Within PET-OMAD-S (machine-learned potential), monoclinic CsAlSe<sub>3</sub> (Cc) is found to have a lowest zone-centre optic mode frequency (negative when imaginary) of 25.01 cm-1.
NaH2I (Pmmn) was studied in DFT (r2SCAN) (remark: doubtful: two programs disagree under PBEsol), where its lowest zone-centre optic mode frequency (negative when imaginary) equals -98.79 cm-1.
tetragonal MnAlPb (I4mm) was studied in DFT (r2SCAN) (remark: doubtful: it relaxed to a cell whose proportions differ from the given one's by over 8%), where its lowest zone-centre optic mode frequency (negative when imaginary) equals 53.04 cm-1.
tetragonal Cu<sub>2</sub>ZnPbSe<sub>4</sub> (I-4) (at 2 GPa) was studied in DFT (PBEsol), where its lowest zone-centre optic mode frequency (negative when imaginary) equals 52.17 cm-1.
trigonal ordered Hg<sub>0.25</sub>Mg<sub>0.75</sub>S<sub>0.25</sub>Te<sub>0.75</sub> (P3m1) was studied in MACE-MPA-0 (machine-learned potential), where its lowest zone-centre optic mode frequency (negative when imaginary) equals 25.17 cm-1.
beta-Ga2Se3 (Cc) (+4.5% biaxial strain in the (010) plane) was studied in DFT (r2SCAN), where its lowest zone-centre optic mode frequency (negative when imaginary) equals 53.60 cm-1, its average ε<sub>∞</sub> equals 6.839 and its long-wavelength index of refraction (isotropic average) equals 2.615. When unstrained Ga2Se3 (F-43m) is measured, the refractive index is 2.7 (Wemple-DiDomenico fit to the index from reflectance below the gap). When unstrained Ga2Se3 (phase not stated) is measured, the electronic permittivity is 8.9.
trigonal ordered In<sub>0.5</sub>Ga<sub>0.5</sub>Te (P3m1) was studied in rVV10, where its lowest zone-centre optic mode frequency (negative when imaginary) equals 18.03 cm-1.
KAgSe (P4/nmm) (+3.6% shear strain between [001] and [110]) was studied in DFT (PBEsol), where its lowest zone-centre optic mode frequency (negative when imaginary) equals 43.24 cm-1.